Computed values

crystal & space group & case & method & remark & result & expt. \\
\hline
L12 ZrIr$_{3}$ & - & (111) surface, film thickness 9.2 Å & PBE+SOC & - & computed band gap 0.0 eV & - \\
Na$_{2}$Li$_{4}$InSb & R$\bar{3}$m & neutral In vacancy, 32 atoms per supercell & DFT (PBEsol) & - & average outward breathing displacement of the defect's nearest neighbours 0.081 Å; maximum host-atom displacement 0.222 Å & - \\
ordered W$_{0.25}$Mo$_{0.75}$S$_{2}$ & P$\bar{6}$m2 & Bi substitutional on S (site 1 of 4), sublattice concentration 1/24 & rVV10 & doubtful & cell spin magnetic moment 0.500 Bohr magnetons; max. atomic spin moment m$_{s}$ 0.082 Bohr magnetons & - \\
Te & P3$_{1}$21 & (0001) surface, film thickness 6.0 Å & HSEsol & - & computed band gap 0.5 eV & Te (P3121): band gap = 0.34 eV (at 10 K, by optical absorption, on a single crystal) \\
Cd$_{5}$HgS$_{3}$TeSe$_{2}$ & Pm & - & revPBE+D3(BJ) & - & cell volume per atom 28 Å^3/atom & - \\
GeSe$_{2}$ & - & free-standing 2D crystal & DFT (PBE) & - & a-axis lattice constant 3.618 Å; thickness t measured between outermost atomic centres 3.026 Å & - \\
hexagonal Nb1 Te4 W1 & P-6m2 & point defect W_Te[0] (next to 3 W), 24-atom cell, from the pure elements & MACE-MPA-0 (machine-learned potential) & doubtful: it includes the strain energy of another functional's geometry & E$_{f}$ 3.8 eV & - \\
MoTe$_{2}$ & P2$_{1}$/m & - & PBE+D3(BJ) & - & mean interlayer d-spacing 6.575 Å & - \\
MgZnO2 & P-4m2 & - & MACE-MPA-0 (machine-learned potential) & - & C44 70.34 GPa; Poisson's ratio (Hill) 0.337; polycrystalline longitudinal sound velocity 6.576 km s⁻¹; polycrystalline transverse sound velocity 3.258 km s⁻¹; Debye temperature from elastic constants 472.2 K & - \\
WRu & P$\bar{6}$m2 & neutral Ru on the W site, Ru-rich limit, 36-atom supercell & PET-OMAD-S (machine-learned potential) & - & E$_{f}$ -0.4 eV & - \\
Sc$_{2}$GeSiO$_{7}$ & Cm & - & rSCAN & - & m$_{e}$* 2.14 mₑ & - \\
Sb$_{2}$SeTe$_{2}$ & R3m & free-standing 2D crystal, 3-layer & PBE+D3 & doubtful & EA 4.1 eV & - \\